2H-WSe2 (space group P63/mmc) (+2% biaxial strain in the (0001) plane) was studied in optB88-vdW, where its minimum optical phonon frequency ω_min at the Γ point (imaginary modes negative) equals 20.01 cm-1. RbLiS (space group P63/mmc) was studied in PET-OMAD-S+D3(BJ) (machine-learned potential), where its E_form equals -1.31 eV atom⁻¹. MgSnGe₂N₄ (space group Cm, #8) (P = 20 GPa) was studied in DFT-LDA, where its average electron effective mass equals 0.55 m₀. NbAg (space group P4/nmm, #129) was studied in r²SCAN, where its computed E_g equals 0.00 eV. Within r2SCAN+D4, SrCdZnAs2 (space group P3m1) (+3% biaxial strain in the (0001) plane) is found to have a cell volume per atom of 24.9 Å³ per atom. Within SevenNet-l3i5 (machine-learned potential), Co3InN (space group Pm-3m) (+2% uniaxial strain along [111]) is found to have an E_strained − E_unstrained of 1.312 meV per atom and a uniaxial normal stress (compression negative) of 1.850 GPa. ordered In₀.₅Ga₀.₅N (space group Pmn2₁, #31) (-1% (001) biaxial strain) was studied in GGA-PBE, where its cell volume per atom equals 13.6 Å³ per atom. ordered Sc₀.₈In₀.₂N (space group Immm, #71) ((010) biaxial strain, ε_∥ = +1.6%, ε_⊥ = 0) was studied in PET-MAD-S 1.6 (machine-learned potential), where its E_strained − E_unstrained equals 8.218 meV per atom and its half-trace of the in-plane stress tensor (compression negative) equals 6.782 GPa. Within DFT-LDA, ZrScPb₂ (space group Pmma, #51) (cell parameters taken from ZrTiPb₂) is found to have an electronic DOS in a window of about ±0.4 eV centered on the Fermi energy of 0.720 states/eV per atom. Within GGA-PBEsol, PdNiGeSi (space group Pmn2₁, #31) (-2% (001) biaxial strain) is found to have a unit-cell parameter a of 3.352 angstrom, a lattice parameter b of 5.388 angstrom, a lattice constant c of 6.060 angstrom, a ρ_calc of 8.068 g cm⁻³, an average nearest-neighbor distance ⟨d_NN⟩ of 2.357 angstrom and a minimum first-shell distance around Ni of 2.396 angstrom. Within PBE+U, Fe2Ge2O7 (space group C2/m) is found to have a magnetic moment of 0.00 μ_B/atom. C (space group Fmmm, #69) (-1% strain applied along the [100] axis) was studied in rev-vdW-DF2 (remark: without LO-TO splitting), where its ω_max(Γ) equals 1582 cm-1. When C (Fmmm) is measured, the highest zone-centre phonon is 1584 cm⁻¹ (nanostructure, Raman).